First-principles data

According to r²SCAN+SOC, a neutral Pd vacancy (next to 2 Mg, 2 Mo and 8 Pd) in MgMoPd6 in P4/mmm (32-atom cell) has an electronic density of states near the Fermi level (within about 0.4 eV) of 0.568 states/eV per atom.
At the rev-vdW-DF2 level, neutral antisite palladium on the tin sublattice (PdSn) in a sheet of palladium tin telluride Pd5SnTe2 (supercell of 32 atoms) shows an electronic density of states near the Fermi level (within about 0.4 eV) of 0.574 states/eV per atom.
At the r²SCAN+SOC level, intermetallic NbAu2 in P6/mmm, no. 191 (remark: doubtful: it includes the strain energy of another functional's geometry) shows an E_form of -0.22 eV per atom.
According to HSE06, a BLaNPt(1 0 0) slab in P4/nmm, no. 129 (d_slab = 7.6 Å) has a work function φ of 2.97 eV.
According to PBEsol, Pb substituting for Sc (site 3 of 3) in B-type Sc2O3 in C2/m (1 in 12) has an energy of substitution of 8.09 eV.
At the PBEsol level, a (10-11) film of Zr3O2 (about 12 Å thick, with Ti for the outermost Zr) shows a work function φ of 3.08 eV.
According to r2SCAN, a (11-20) slab of potassium gold chloride KAuCl2 in P63/mmc, no. 194 (d_slab = 7.4 Å) has a surface energy per unit area of 0.12 J/m^2.
According to MGGAC, an intermetallic Ag2Al(0 0 1) slab in C2/c, no. 15 (d_slab = 9.2 Å) has a work function φ of 4.63 eV.
At the r2SCAN level, chlorine substituting for sulfur (ClS) (site 2 of 2) in ordered HfS0.8Se1.2 in P-1, no. 2 (site fraction 1/8) (remark: doubtful: it includes the strain energy of another functional's geometry) shows an energy of substitution of 0.06 eV.
According to HSE06, a (0 1 0) slab of copper phosphide Cu5P2 in Ibam, no. 72 (d_slab = 11.1 Å) has a work function φ of 4.60 eV.
According to HSE06, the zirconium titanium vanadium carbide Zr2Ti3VC6 in P4/mmm, no. 123 has an electronic density of states near the Fermi level (within about 0.4 eV) of 0.190 states/eV per atom.
According to HSE06, aluminum substituting for gallium (AlGa) (site 2 of 5) in intermetallic Y2PdGa7 in P-4m2, no. 115 (site fraction 1/28) has an electronic density of states near the Fermi level (within about 0.4 eV) of 0.249 states/eV per atom.
According to PBEsol, an intermetallic V3Ag2(1 1 0) slab in I4/mmm, no. 139 (d_slab = 4.2 Å) has an electronic density of states near the Fermi level (within about 0.2 eV) of 1.091 states/eV per atom.
According to vdW-DF-cx, Br2Cl4CsNbRb in I-4m2, no. 119 has an isotropic aggregate VS of 1.663 km/s and a ΘD (elastic) of 179.5 K.
At the r²SCAN+rVV10 level, 1T-phase Se2W shows a mean atomic volume of 20.8 Å³ per atom. In the lab, Se2W (P63/mmc) shows a volume of 20.26 Å³/atom (diffraction).
According to LDA, the indium aluminum sulfide InAlS3 in Cmc21, no. 36 (remark: doubtful: it includes the strain energy of another functional's geometry) has an E_form of -0.92 eV per atom.